First-principles data

According to rigid-ion Morse (force field), cubic BaTiO3 [Pm-3m] (at 3 GPa) has a bulk modulus of 177 GPa. Experiment gives BaTiO3 (cubic perovskite, Pm-3m) at ambient pressure a bulk modulus of 200 GPa.
According to PBEsol, W₂GaCuO₈ [P2] has a volume of 11 Å³/atom.
At the MACE-MPA-0 (machine-learned potential) level, tantalum diboride [P6₃/mmc] shows a shear modulus (Hill average) of 236.4 GPa, a Young's modulus (Hill average) of 575.0 GPa, an elastic constant C11 of 607.0 GPa, an elastic constant C12 of 149.4 GPa, an elastic constant C13 of 200.1 GPa and an elastic constant C33 of 753.1 GPa. In the lab, TaB2 (P6/mmm) shows a shear modulus of 228 GPa (powder) and a Young's modulus of 551 GPa.
At the PBEsol level, Ta3Nb2C5 [R-3m] (-1% uniaxial strain along [11-20]) shows a density of states within about 0.2 eV of the Fermi level of 0.326 states/eV per atom, an energy relative to the unstrained cell of 1.909 meV/atom and a uniaxial stress, positive in tension of -5.487 GPa.
According to HSE06+D3(BJ)-ATM, HfZrO4 [I-4m2] (+4.5% shear strain between [110] and [001]) has a calculated smallest direct gap of 5.949 eV.
At the HSE06 level, Co₄CdCaO₈ [F4̄3m] shows a calculated band gap of 3.7 eV.
According to LDA, AlBNAs [P3m1] has a bulk modulus of 156 GPa.
At the PBEsol level, MnCoPdNi [Pmm2] (+0.75% biaxial strain in the (100) plane) shows a density of states within about 0.2 eV of the Fermi level of 0.825 states/eV per atom, a mean Fermi velocity of 2.783 10⁵ m/s, a spin polarisation near the Fermi level of -39.29 %, a largest spin moment on one atom of 3.253 μB, an energy relative to the unstrained cell of 1.608 meV/atom and a mean in-plane stress, positive in tension of 2.844 GPa.